First-principles data

With PET-OMat-S (machine-learned potential), we obtain for Rb substituting for K in Cs2KAgF6 (Fm-3m) (1 in 4) a ΔE$_{sub}$ of 0.25 eV.

Calculations on a neutral vacancy on the sulfur sublattice (next to 1 Hf and 2 Ti) in monoclinic Hf$_{2}$S$_{6}$Ti (C2/m) (27-atom host supercell) with DFT (PBEsol) yield a total magnetic moment per cell of 0.000 Bohr magnetons and a maximum site-projected spin moment of 0.000 Bohr magnetons.

Calculations on HfNbZr2Ti2N6 (Pm) with DFT (PBEsol) yield a DOS within ~0.4 eV of E$_{F}$ of 0.411 states/eV per atom.

With AM05, we obtain for trigonal CSi$_{3}$ (P3m1) a DOS within ~0.4 eV of E$_{F}$ of 0.221 states/eV per atom.

Calculations on the (111) face of fluorite-type cobalt disilicide (Fm$\bar{3}$m) (18.6-Å-thick slab) with DFT (LDA) (remark: doubtful: it includes the strain energy of another functional's geometry) yield an E$_{surf}$ of 1.82 J m⁻².

With PBE+D3(BJ), we obtain for the (010) face of orthorhombic Al$_{2}$As$_{2}$GaP (Imm2) (18.0-Å-thick slab) a calculated band gap of 1.07 eV.

Calculations on phosphorus substituting for sulfur in hexagonal ordered In$_{0.5}$Ga$_{0.5}$S$_{0.5}$Se$_{0.5}$ (P$\bar{6}$m2) (substituted fraction x = 1/8) with PBE+D3(BJ) (remark: doubtful: the moment doesn't fit the electron count, so bands are partly filled on this k-mesh) yield a total magnetic moment per cell of 0.556 Bohr magnetons and a maximum site-projected spin moment of 0.065 Bohr magnetons.

Calculations on the (110) face of chalcopyrite zinc tin antimonide (4.5-Å-thick slab) with hybrid DFT (HSE06) yield an electron affinity χ of 4.15 eV.

Calculations on the (10$\bar{1}$1) face of hexagonal Au$_{2}$La (P6/mmm) (5.4-Å-thick slab) with PET-OMAD-S (machine-learned potential) yield an E$_{surf}$ of 0.75 J m⁻².

Calculations on the (0001) face of corundum-type vanadium sesquioxide (R$\bar{3}$c) (7.2-Å-thick slab) with DFT (PBE) yield a WF of 3.27 eV. In the lab, V2O3 (R-3c) shows a work function of 4.9 eV (average for clean surface).

With PBE+D3, we obtain for the (11-20) surface of CaCd2P2 (P-3m1) (8.5 Å film) a calculated E$_{g}$ (direct) of 0.879 eV. In experiments on bulk CaCd2P2 (P-3m1), the band gap is 1.58 eV (powder, photoluminescence).

With DFT (PBEsol), we obtain for the (11$\bar{2}$0) face of rhombohedral Al$_{2}$N$_{4}$ScY (R$\bar{3}$m) (7.8-Å-thick slab) an electron affinity χ of 2.66 eV.

With DFT (PBE), we obtain for 4H-silicon carbide a lattice parameter a of 3.094 Å and a lattice parameter c of 10.13 Å. As measured, it has a = 3.073, c = 10.05 Å (4H).

Calculations on the (010) face of orthorhombic InN$_{3}$ScY (Imm2) (9.4-Å-thick slab) with hybrid DFT (HSE06) yield a calculated E$_{g}$ (direct) of 2.583 eV.

With DFT (LDA), we obtain for a neutral vacancy on the tellurium sublattice (site 4 of 5) in monoclinic BiGe$_{2}$SbTe$_{5}$ (Cm) (36 atoms per supercell, pure elements as reference) (remark: doubtful: it includes the strain energy of another functional's geometry) a formation energy of 1.63 eV.

Calculations on the (010) face of orthorhombic Ge$_{2}$N$_{2}$O (Cmc2$_{1}$) (5.8-Å-thick slab) with DFT (LDA) yield a calculated band gap of 1.52 eV.